At the GGA-PBEsol level, CuAu-type NaBi shows a resistivity anisotropy ρ_max/ρ_min of 2.75, an electrical resistivity due to phonon scattering at 300 K along the least resistive direction of 18.60 μΩ·cm, a 300 K nanowire resistivity for a square cross section 8 nm on a side of 24.9 μΩ·cm, a Drude relaxation time at 300 K of 3.9 fs, a Drude plasma frequency ω_p from PBEsol of 7.28 eV and a phonon-limited electrical resistivity at 77 K from the Ziman formula of 5.77 μΩ·cm.

According to r²SCAN, MoGa₃ (I4/mmm) has a magnetization M of 0.00 μB per atom.

According to r²SCAN, PtCu3H (Pm-3m) has an E_f of 0.00 eV atom⁻¹.

At the r²SCAN level, ZnPbP₁₄ (Pnma) shows a magnetization M of 0.00 μB per atom.

According to r²SCAN, SrCaNi₂P₂ (Aea2) has a mass density of 4.34 g/cm3, a decomposition energy ΔE_d (compound minus competing phases) of 31 meV per atom, a cohesive energy of 4.31 eV atom⁻¹ and a N(E_F) of 0.14 per eV per atom.

According to r²SCAN+rVV10, Sr2InGe (Amm2) has a majority-minus-minority spin polarisation of the current of 0.0 %, an rms Fermi velocity of 4.70 10⁵ m/s, a lowest plasma frequency ω_p along any direction of 0.79 eV, a ρ × λ of 47.3 10⁻¹⁶ Ω m², a best-axis resistivity scaling figure of merit ρ_0 × λ of 18.8 10⁻¹⁶ Ω m² and a worst-axis ρλ product of 341.1 10⁻¹⁶ Ω m².

According to r²SCAN+rVV10, TlGaS₃ (Cmc2₁) has a hole effective mass in the heaviest direction of 2.29 mₑ, a splitting between the top two valence bands at the VBM of 0.47 eV, a smallest vertical gap to the next band up among states near the conduction band edge of 1.09 eV, a minimum splitting between the top two valence bands near the VBM of 0.04 eV, an energy separation between the CBM and the opposite-spin conduction band edge of 0.00 eV and an energy separation between the VBM and the opposite-spin valence band edge of 0.00 eV.

According to r²SCAN, β-FeP4 (C2/c) has a computed minimum direct band gap of 1.18 eV. Measurements on FeP4 (monoclinic, P21/c) find a band gap of 0.32 eV (300 K, thermal gap, twice the resistivity activation energy, resistivity vs temperature).

At the r²SCAN+rVV10 level, Pb3TeSe2 (P-3m1) shows a magnetization M of 0.00 μB per atom.

At the GGA-PBE level, Ti2NbGaB4 (P3m1) shows an E_f of -0.86 eV atom⁻¹.

At the HSE level, tetragonal CsPb₂Cl₅ (I4/mcm) shows a computed VBM–CBM gap of 4.79 eV. When CsPb2Cl5 (I4/mcm) is measured, the optical gap is 4.27 eV (tetragonal layered, optical absorption).

At the r²SCAN+rVV10 level, CuIn₂Se₃Br (P1) shows a mass density of 5.32 g/cm3, a decomposition energy ΔE_d (compound minus competing phases) of 71 meV per atom and a cohesive energy of 3.31 eV atom⁻¹.

According to r²SCAN+rVV10, InThTe (P4/nmm) has a cell volume per atom of 29.4 Å³ per atom.

At the r²SCAN+rVV10 level, ZrPO3N (Ima2) shows a cell volume per atom of 10.8 Å³ per atom.

At the r²SCAN level, Sc₂Se₃ (P-31m) shows a mass density of 4.46 g/cm3, a decomposition energy ΔE_d (compound minus competing phases) of 46 meV per atom and a cohesive energy of 5.05 eV atom⁻¹. In experiments on Sc2Se3 (Fddd), the cohesive energy is 4.91 eV per atom (heats of formation). In experiments on Sc2Se3 (Sc2S3 type, orthorhombic, Fddd), the density is 4.55 g/cm³ (298 K).

According to PBEsol with the coupling to phonons, Heusler Rh₂CuSn has an electronic heat capacity coefficient γ_el of 4.34 mJ/(mol K²).